Crystal, Symmetry, Case, experiment, Functional, Remark, Result
HfMoSeTe3, P-6m2, -, -, hybrid DFT (HSE06), doubtful: it includes the strain energy of another functional's geometry, enthalpy of formation -0.7 eV per atom
tetragonal YHg2Ga2, I4/mmm, -, -, DFT (r2SCAN), -, mass per unit volume 9.611 g cm⁻³; nearest-neighbor distance averaged over all atoms 2.812 Å; a 4.255 Å; cell length c 12.01 Å; mean distance between the mercury site and the 5 closest atoms 2.695 Å
Al4SiO8, C2/m, -2.4% biaxial strain in the (001) plane, -, DFT (r2SCAN), -, volume 9 Å³ per atom
orthorhombic CuAgAl2Te4, Ama2, -, -, DFT-PBEsol, -, energy per atom referenced to the I-4 atomic arrangement 56.78 meV atom⁻¹
triclinic C20H10N4O2, P-1, at 3 GPa, -, r2SCAN+D3(BJ), -, calculated band gap 1.2 eV
triclinic SiO2, P1, +1% uniaxial strain along [100], "SiO2 (P3221): optical gap = 8.5 eV (the onset of absorption, not the exciton's peak, at 80 K, by optical absorption, on a single crystal)", B3LYP, -, calculated band gap 7.8 eV
tetragonal Au5Ga3, P4/mmm, -, -, DFT (r2SCAN), -, N(E) within ~0.2 eV of EF 0.298 states/eV per atom
RuCo4Ni3, C2/m, -, -, DFT-PBEsol, -, volume 11 Å³ per atom
Ca2IrGaO6, C2/m, -, -, DFT (r2SCAN), -, N(E) within ~0.2 eV of EF 0.377 states/eV per atom; spin polarization near EF -98.38 %; max. atomic spin moment ms 1.114 Bohr magnetons
rhombohedral MgKCl3, R-3, -, -, PET-OMAD-S (machine-learned potential), -, enthalpy of formation -1.9 eV per atom
hexagonal MnGa2Al6, P-62m, P-62m order with 67% unlike pairs, -, HISS, not the ground state; doubtful, calculated band gap 0.0 eV
UCo2, Fd-3m, -, -, optB86b-vdW, -, net magnetic moment μ 0.2 μB per atom
tetragonal CaCo2Ga2, I4/mmm, -, -, DFT (r2SCAN), -, mass per unit volume 6.025 g cm⁻³; nearest-neighbor distance averaged over all atoms 2.495 Å; a 4.084 Å; cell length c 9.827 Å; mean distance between the gallium site and the 4 closest atoms 2.322 Å
tetragonal PbGeAs2, I-42d, -, -, DFT (r2SCAN), -, median optical transition energy 1.941 eV
trigonal MoSn2S6, P-31m, -, -, hybrid DFT (HSE06), -, calculated band gap 0.0 eV
monoclinic BeHg2Te2Se, Cm, -, -, DFT (r2SCAN), -, enthalpy of formation -0.2 eV per atom
tetragonal USbS, I4/mmm, -, -, MACE-MPA-0 (machine-learned potential), -, volume 23 Å³ per atom
Hf3Ni4Si4, Immm, -, -, DFT-PBEsol, -, calculated band gap 0.0 eV
CdZnGeSe4, I-4, -, -, DFT (r2SCAN), -, calculated direct band gap 1.313 eV
Ca2ScBiO6, Fm-3m, -, -, MS-PBEl, -, volume 14 Å³ per atom
hexagonal Hf2Ti2Al3, P6/mmm, -1.5% uniaxial strain along [1-100], -, DFT-PBEsol, -, "N(E) within ~0.2 eV of EF 0.523 states/eV per atom; strain energy 2.967 meV atom⁻¹; uniaxial stress (+ tensile, − compressive) -3.471 GPa"
orthorhombic Ta6W5Al, Immm, -, -, hybrid DFT (HSE06), -, N(E) within ~0.4 eV of EF 0.575 states/eV per atom
hexagonal CaMnPH, P6_3mc, -, -, DFT (r2SCAN), not the ground state; doubtful: it relaxed to a cell whose proportions differ from the given one's by over 8%, enthalpy of formation -0.8 eV per atom
rhombohedral NaBrF6, R-3m, -, -, DFT-PBEsol, -, volume 16 Å³ per atom